Simulation summary

According to PET-OMat-S (machine-learned potential), CrNi4Au3 (I4/mmm) has an elastic modulus C44 of 83.59 GPa, an isotropic Poisson ratio (VRH) of 0.299, a longitudinal sound velocity vl (polycrystalline) of 3.861 km/s, an aggregate shear-wave velocity VS of 2.068 km/s and a Debye temperature from elastic wave velocities of 288.2 K.
According to PET-OMAD-S+D3(BJ) (machine-learned potential), In₄Ga₂As₃Sb₃ (P3m1) has an elastic modulus C44 of 19.37 GPa, an isotropic Poisson ratio (VRH) of 0.319, an empirical Vickers hardness estimate of 3.169 GPa, a longitudinal sound velocity vl (polycrystalline) of 3.696 km/s, an aggregate shear-wave velocity VS of 1.907 km/s and a Debye temperature from elastic wave velocities of 208.1 K.
At the PET-OMAD-S (machine-learned potential) level, TlHgSbBr6 (P312) shows an elastic modulus C44 of 5.84 GPa, an isotropic Poisson ratio (VRH) of 0.377, a longitudinal sound velocity vl (polycrystalline) of 2.064 km/s, an aggregate shear-wave velocity VS of 0.918 km/s and a Debye temperature from elastic wave velocities of 94.25 K.
According to PET-OMat-S (machine-learned potential), Nb₆Mn₇ intermetallic (R3̄m) has an elastic modulus C44 of 56.32 GPa, an isotropic Poisson ratio (VRH) of 0.362, a longitudinal sound velocity vl (polycrystalline) of 5.465 km/s, an aggregate shear-wave velocity VS of 2.541 km/s and a Debye temperature from elastic wave velocities of 351.3 K.
At the rigid-ion Morse (force field) level, Ca3GeO5 (I4/mcm) shows an elastic modulus C44 of 54.32 GPa, an isotropic Poisson ratio (VRH) of 0.264, a longitudinal sound velocity vl (polycrystalline) of 6.166 km/s, an aggregate shear-wave velocity VS of 3.490 km/s and a Debye temperature from elastic wave velocities of 491.8 K.
As measured, CoSb2O6 (P42/mnm) has an ordered moment of 3.3 μB (powder, for Co, neutron diffraction). According to GGA-PBEsol, CoSb₂O₆ (P3̄1m) has an elastic modulus C44 of 52.30 GPa, a highest spin magnetic moment among all atomic sites of 2.613 μ_B, an isotropic Poisson ratio (VRH) of 0.322, a longitudinal sound velocity vl (polycrystalline) of 5.907 km/s, an aggregate shear-wave velocity VS of 3.027 km/s and a Debye temperature from elastic wave velocities of 447.7 K.
At the PET-OMat-S (machine-learned potential) level, Pt5NiSnSi2 (I-4m2) shows an elastic modulus C44 of 43.99 GPa, an isotropic Poisson ratio (VRH) of 0.352, a longitudinal sound velocity vl (polycrystalline) of 4.189 km/s, an aggregate shear-wave velocity VS of 2.001 km/s and a Debye temperature from elastic wave velocities of 262.2 K.
According to PET-OMat-S (machine-learned potential), MnAg₉Au₂ intermetallic (P4/mmm) has an elastic modulus C44 of 39.60 GPa, an isotropic Poisson ratio (VRH) of 0.374, a longitudinal sound velocity vl (polycrystalline) of 3.383 km/s, an aggregate shear-wave velocity VS of 1.519 km/s and a Debye temperature from elastic wave velocities of 196.0 K.
According to GFN1-xTB (tight binding), the vanadium molybdenum carbide V₅MoC₄ (P4/m) has an elastic modulus C44 of 63.31 GPa, an isotropic Poisson ratio (VRH) of 0.346, a longitudinal sound velocity vl (polycrystalline) of 5.878 km/s, an aggregate shear-wave velocity VS of 2.849 km/s and a Debye temperature from elastic wave velocities of 452.0 K.
At the PET-OMat-S (machine-learned potential) level, the calcium lead telluride CaPb₄Te₅ (I4/m) shows an elastic modulus C44 of 11.06 GPa, an isotropic Poisson ratio (VRH) of 0.286, a longitudinal sound velocity vl (polycrystalline) of 3.018 km/s, an aggregate shear-wave velocity VS of 1.651 km/s and a Debye temperature from elastic wave velocities of 167.5 K.
At the SevenNet-0 (machine-learned potential) level, the iridium gold fluoride IrAuF₆ (R3̄) (remark: doubtful: it relaxed to a cell whose proportions differ from the given one's by over 8%) shows an elastic modulus C44 of 11.74 GPa and an isotropic Poisson ratio (VRH) of 0.293.
At the GGA-PBEsol level, CoPtAg₂Al₄ intermetallic (P4mm) shows an elastic modulus C44 of 56.70 GPa, an isotropic Poisson ratio (VRH) of 0.363, a longitudinal sound velocity vl (polycrystalline) of 4.818 km/s, an aggregate shear-wave velocity VS of 2.237 km/s and a Debye temperature from elastic wave velocities of 308.4 K.
According to MACE-MPA-0 (machine-learned potential), the yttrium niobium selenide Y₆NbSe₁₂ (R3̄) has an elastic modulus C44 of 15.81 GPa, an isotropic Poisson ratio (VRH) of 0.364, a longitudinal sound velocity vl (polycrystalline) of 3.426 km/s, an aggregate shear-wave velocity VS of 1.586 km/s and a Debye temperature from elastic wave velocities of 177.1 K.
According to vdW-DF2, ordered Cd₀.₂₅Hg₀.₅Zn₀.₂₅Te (R3m) has an elastic modulus C44 of 9.48 GPa, an isotropic Poisson ratio (VRH) of 0.334, a longitudinal sound velocity vl (polycrystalline) of 2.686 km/s, an aggregate shear-wave velocity VS of 1.340 km/s and a Debye temperature from elastic wave velocities of 132.6 K.
At the PET-MAD-S 1.6 (machine-learned potential) level, the titanium gallium platinum phosphide TiGaPt₁₀P₂ (I4/mmm) shows an elastic modulus C44 of 53.42 GPa, an isotropic Poisson ratio (VRH) of 0.356, a longitudinal sound velocity vl (polycrystalline) of 4.136 km/s, an aggregate shear-wave velocity VS of 1.954 km/s and a Debye temperature from elastic wave velocities of 264.3 K.
At the MACE-MPA-0+D3(BJ) (machine-learned potential) level, AuLa₂LiO₂Se₂ (P4̄m2) shows an elastic modulus C44 of 15.45 GPa, an isotropic Poisson ratio (VRH) of 0.338, a longitudinal sound velocity vl (polycrystalline) of 3.739 km/s, an aggregate shear-wave velocity VS of 1.852 km/s and a Debye temperature from elastic wave velocities of 233.8 K.
According to EAM (force field), B11 TiAg (P4/nmm) has an elastic modulus C44 of 47.67 GPa, an isotropic Poisson ratio (VRH) of 0.358, a longitudinal sound velocity vl (polycrystalline) of 4.277 km/s, an aggregate shear-wave velocity VS of 2.012 km/s and a Debye temperature from elastic wave velocities of 258.7 K.
According to MACE-MPA-0 (machine-learned potential), the palladium gold tin antimonide Pd₃AuSn₂Sb₆ (R3̄) has an elastic modulus C44 of 19.39 GPa, an isotropic Poisson ratio (VRH) of 0.383, a longitudinal sound velocity vl (polycrystalline) of 3.393 km/s, an aggregate shear-wave velocity VS of 1.479 km/s and a Debye temperature from elastic wave velocities of 171.7 K.
According to PET-OMat-S (machine-learned potential), Al₇PSb₆ (I4̄m2) has an elastic modulus C44 of 37.73 GPa, an isotropic Poisson ratio (VRH) of 0.265, an empirical Vickers hardness estimate of 4.371 GPa, a longitudinal sound velocity vl (polycrystalline) of 4.800 km/s, an aggregate shear-wave velocity VS of 2.714 km/s and a Debye temperature from elastic wave velocities of 293.6 K.
At the PET-OMat-S (machine-learned potential) level, WFe₂Zn intermetallic (P4/mmm) (remark: doubtful: it relaxed to a cell whose proportions differ from the given one's by over 8%) shows an elastic modulus C44 of 81.86 GPa, an isotropic Poisson ratio (VRH) of 0.407, a longitudinal sound velocity vl (polycrystalline) of 3.966 km/s, an aggregate shear-wave velocity VS of 1.571 km/s and a Debye temperature from elastic wave velocities of 224.2 K.
According to SevenNet-l3i5 (machine-learned potential), Ru₄Au₅ intermetallic (I4/mmm) has an elastic modulus C44 of 32.08 GPa, an isotropic Poisson ratio (VRH) of 0.418, a longitudinal sound velocity vl (polycrystalline) of 3.592 km/s, an aggregate shear-wave velocity VS of 1.347 km/s and a Debye temperature from elastic wave velocities of 178.2 K.
At the PET-MAD-S 1.6 (machine-learned potential) level, ordered AlP₀.₅Sb₀.₅ (P3m1) shows an elastic modulus C44 of 29.23 GPa, an isotropic Poisson ratio (VRH) of 0.273, an empirical Vickers hardness estimate of 5.141 GPa, a longitudinal sound velocity vl (polycrystalline) of 5.613 km/s, an aggregate shear-wave velocity VS of 3.138 km/s and a Debye temperature from elastic wave velocities of 356.5 K.
According to MACE-MPA-0 (machine-learned potential), the strontium aluminum oxide Sr₃Al₂O₆ (R3̄c) has an elastic modulus C44 of 14.23 GPa, an isotropic Poisson ratio (VRH) of 0.350, a longitudinal sound velocity vl (polycrystalline) of 4.948 km/s, an aggregate shear-wave velocity VS of 2.378 km/s and a Debye temperature from elastic wave velocities of 318.1 K.
According to MACE-MPA-0+D3(BJ) (machine-learned potential), Hg2Zn5Te7 (I-4m2) has an elastic modulus C44 of 25.55 GPa, an isotropic Poisson ratio (VRH) of 0.341, a longitudinal sound velocity vl (polycrystalline) of 3.371 km/s, an aggregate shear-wave velocity VS of 1.656 km/s and a Debye temperature from elastic wave velocities of 177.4 K.
According to PET-OMat-S (machine-learned potential), the lanthanum manganese antimonide La₃MnSb₅ (P6₃/mcm) has an elastic modulus C44 of 14.44 GPa, an isotropic Poisson ratio (VRH) of 0.331, a longitudinal sound velocity vl (polycrystalline) of 3.077 km/s, an aggregate shear-wave velocity VS of 1.547 km/s and a Debye temperature from elastic wave velocities of 170.5 K.
At the MACE-MPA-0 (machine-learned potential) level, Ir5Pt3 (I-4m2) shows an elastic modulus C44 of 165.3 GPa, an isotropic Poisson ratio (VRH) of 0.314, a longitudinal sound velocity vl (polycrystalline) of 4.997 km/s, an aggregate shear-wave velocity VS of 2.600 km/s and a Debye temperature from elastic wave velocities of 353.5 K.
According to HSE, TaFe₂Al intermetallic (P4/mmm) has an elastic modulus C44 of 152.2 GPa, an isotropic Poisson ratio (VRH) of 0.210, a longitudinal sound velocity vl (polycrystalline) of 6.493 km/s, an aggregate shear-wave velocity VS of 3.936 km/s and a Debye temperature from elastic wave velocities of 554.6 K.
According to SevenNet-0 (machine-learned potential), the titanium vanadium silicide TiVSi (P4/nmm) (lattice fixed to that of HfVSi) has an elastic modulus C44 of 52.80 GPa and an isotropic Poisson ratio (VRH) of 0.371.
According to GGA-PBEsol, ZrCo₅ intermetallic (F4̄3m) has an elastic modulus C44 of 88.16 GPa, a highest spin magnetic moment among all atomic sites of 1.658 μ_B, a spin-orbit-induced magnetic anisotropy energy (positive for an easy axis) of 0.000 meV per atom, a MAE per unit volume (positive for easy-axis anisotropy) of 0.000 MJ/m³, an element-resolved orbital moment for the most magnetic element of 0.073 μ_B and an isotropic Poisson ratio (VRH) of 0.328.
According to PET-OMat-S (machine-learned potential), ordered Sr₂.₅Ca₀.₅Mg₂ (P4/mmm) has an elastic modulus C44 of 15.83 GPa, an isotropic Poisson ratio (VRH) of 0.242, a longitudinal sound velocity vl (polycrystalline) of 3.471 km/s, an aggregate shear-wave velocity VS of 2.024 km/s and a Debye temperature from elastic wave velocities of 197.2 K.
According to PET-OMat-S (machine-learned potential), RuCo₃Ni₃ intermetallic (R3m) has an elastic modulus C44 of 90.47 GPa, an isotropic Poisson ratio (VRH) of 0.268, a longitudinal sound velocity vl (polycrystalline) of 5.864 km/s, an aggregate shear-wave velocity VS of 3.301 km/s and a Debye temperature from elastic wave velocities of 485.8 K.
At the SevenNet-l3i5 (machine-learned potential) level, WCu₄ intermetallic (I4/m) shows an elastic modulus C44 of 73.94 GPa, an isotropic Poisson ratio (VRH) of 0.387, a longitudinal sound velocity vl (polycrystalline) of 4.591 km/s, an aggregate shear-wave velocity VS of 1.972 km/s and a Debye temperature from elastic wave velocities of 284.9 K.